Measurements on YS (Fm-3m) find a volume of 20.65 Å³/atom (diffraction).
Task: estimate the PBEsol+SOC result for rock-salt YS (#225).
Answer: atomic volume 20.3 Å^3/atom

Q: What does PET-OMat-S (machine-learned potential) give for Lu6PdIn2 (P-62m)?
A: The atomic volume is 26.2 Å^3/atom.

Experiment gives YZn (Pm-3m) a volume of 22.90 Å³/atom (diffraction).
Task: estimate the optB88-vdW result for B2 YZn (#221).
Answer: atomic volume 22.8 Å^3/atom

Task: estimate the PET-OMAD-S (machine-learned potential) result for HfTa4C3N (Cm) (+0.5% uniaxial strain along [100]).
Answer: atomic volume 12.1 Å^3/atom

Q: What does PBEsol give for AgRbCs2F6 (#225)?
A: The atomic volume is 20.4 Å^3/atom.

As measured, CuBa2Si2O7 (P-421m) at ambient pressure has a volume of 15.19 Å³/atom (diffraction).
Task: estimate the PBEsol result for CuBa2Si2O7 (#113) (P = 6 GPa).
Answer: atomic volume 14.2 Å^3/atom

Task: estimate the PBEsol result for Sc4ZrO (C2/c).
Answer: atomic volume 19.1 Å^3/atom

Task: estimate the r2SCAN result for Sr4AgCu3 (Pmm2) (+1% uniaxial strain along [100]).
Answer: atomic volume 29.2 Å^3/atom

Q: What does PBEsol give for Y2Pt4MgGa (P-3m1)?
A: The atomic volume is 18.6 Å^3/atom.

As measured, Mg2Si (Fm-3m) at ambient pressure has a volume of 21.22 Å³/atom (diffraction).
Q: What does SOGGA give for anticotunnite Mg2Si (P = 8 GPa)?
A: The atomic volume is 17.3 Å^3/atom.

Q: What does PBEsol give for Cu3IrSc4 (#123)?
A: The atomic volume is 16.4 Å^3/atom.

Task: estimate the PET-OMat-S (machine-learned potential) result for Al2B4As3PSb2 (Cm) (-3% uniaxial strain along [010]).
Answer: atomic volume 17.9 Å^3/atom

Experimentally, SiO2 (P41212) has a volume of 14.27 Å³/atom (296 K, diffraction).
Task: estimate the non-SCC DFTB (tight binding) result for low cristobalite (SiO2).
Answer: atomic volume 13.5 Å^3/atom

Q: What does MS-B86bl give for AlSc4Mg3 (#123)?
A: The atomic volume is 22.7 Å^3/atom.

Q: What does MS2 give for HfZr3CN3 (#123)?
A: The atomic volume is 12.0 Å^3/atom.

As measured, unstrained MoV2O8 (Cmm2) has a volume of 13.18 Å³/atom (diffraction).
Task: estimate the PBEsol result for MoV2O8 (#35) (+2% biaxial strain parallel to (010)).
Answer: atomic volume 13.2 Å^3/atom